Simulation summary

Q: What does PET-OMat-S (machine-learned potential) give for NbFeF6 [Fm-3m]?
A: The incompressibility is 72 GPa.

Task: estimate the PBEsol result for Ga2SSe2 [Cc].
Answer: incompressibility 33 GPa

Task: estimate the SevenNet-0 (machine-learned potential) result for Al3In2N3P2 [R3m] (remark: doubtful: it relaxed to a cell whose proportions differ from the given one's by over 8%).
Answer: incompressibility 81 GPa

Q: What does MACE-MPA-0 (machine-learned potential) give for Cd2BiSbO6 [R-3]?
A: The incompressibility is 116 GPa.

Task: estimate the PET-OMat-S (machine-learned potential) result for AlY3Mg2 [P-3m1] (with the lattice vectors of Mg2Y3In).
Answer: incompressibility 41 GPa

Task: estimate the EAM (force field) result for Ni2CoTa [I4/mmm].
Answer: incompressibility 218 GPa

Q: What does SevenNet-0 (machine-learned potential) give for GaCs2H4F [P4/mmm]?
A: The incompressibility is 16 GPa.

Q: What does HSE06 give for Ni3Ru4Rh [P2/m]?
A: The incompressibility is 287 GPa.

Task: estimate the PET-OMAD-S (machine-learned potential) result for magnesium nitride [P63/mmc].
Answer: incompressibility 112 GPa

Q: What does r2SCAN give for chalcopyrite copper gallium sulfide?
A: The incompressibility is 86 GPa.
Experimentally, it has a bulk modulus of 96 GPa (gallite, isothermal, static compression).

Task: estimate the SevenNet-0 (machine-learned potential) result for RuIrSr [Imma].
Answer: incompressibility 134 GPa

Task: estimate the PBEsol result for AgK2F3 [P-3m1].
Answer: incompressibility 45 GPa

Q: What does PET-MAD-S 1.6 (machine-learned potential) give for Bi2CaLi4 [R-3m]?
A: The incompressibility is 29 GPa.

Task: estimate the r2SCAN result for MgCs2Ge [Cmcm].
Answer: incompressibility 13 GPa

Q: What does r2SCAN give for SnGeS4 [P-42c] (with the lattice vectors of SnGeSe4)?
A: The incompressibility is 14 GPa.

Q: What does MACE-MPA-0 (machine-learned potential) give for Zn2Cd2MgO5 [C222]?
A: The incompressibility is 107 GPa.

Q: What does rev-vdW-DF2 give for TlAuSe [P4/nmm]?
A: The incompressibility is 37 GPa.

Task: estimate the r2SCAN+rVV10 result for carbon disulfide [Pa-3].
Answer: incompressibility 7 GPa

Q: What does MACE-MPA-0 (machine-learned potential) give for Ba5Sb2OSe [P4/mmm]?
A: The incompressibility is 32 GPa.

Q: What does SevenNet-0 (machine-learned potential) give for ZrSi6C3Ge4 [Cm] (remark: doubtful: it relaxed to a cell whose proportions differ from the given one's by over 8%)?
A: The incompressibility is 110 GPa.

Task: estimate the r2SCAN result for SnCoCuSe4 [Imma].
Answer: incompressibility 79 GPa

Task: estimate the PBEsol result for kotulskite (palladium monotelluride).
Answer: incompressibility 117 GPa

Q: What does PBEsol give for Ru5Nb2Ta2 [Immm]?
A: The incompressibility is 260 GPa.

Q: What does PBEsol give for PtNiF6 [R-3]?
A: The incompressibility is 47 GPa.

Task: estimate the MACE-MPA-0 (machine-learned potential) result for NaLaIn2Cl6 [R3].
Answer: incompressibility 14 GPa

Task: estimate the PET-OMat-S (machine-learned potential) result for CoTi4Se8 [C2/m].
Answer: incompressibility 52 GPa

Q: What does PET-OMat-S (machine-learned potential) give for NiAg2CuSn2 [Immm]?
A: The incompressibility is 81 GPa.

Q: What does SevenNet-l3i5 (machine-learned potential) give for TiY3N [Pm-3m]?
A: The incompressibility is 83 GPa.

Q: What does SevenNet-l3i5 (machine-learned potential) give for CdPt6Fe [P4/mmm]?
A: The incompressibility is 247 GPa.

Q: What does LDA give for rock salt yttrium monoselenide?
A: The incompressibility is 94 GPa.
Measurements on YSe (Fm-3m) find a bulk modulus of 82 GPa (powder, high-pressure energy-dispersive XRD).

Q: What does PET-OMat-S (machine-learned potential) give for SnAlBa2P [P21/m]?
A: The incompressibility is 27 GPa.

Task: estimate the PET-OMAD-S (machine-learned potential) result for Cu4ZrIn [F-43m].
Answer: incompressibility 128 GPa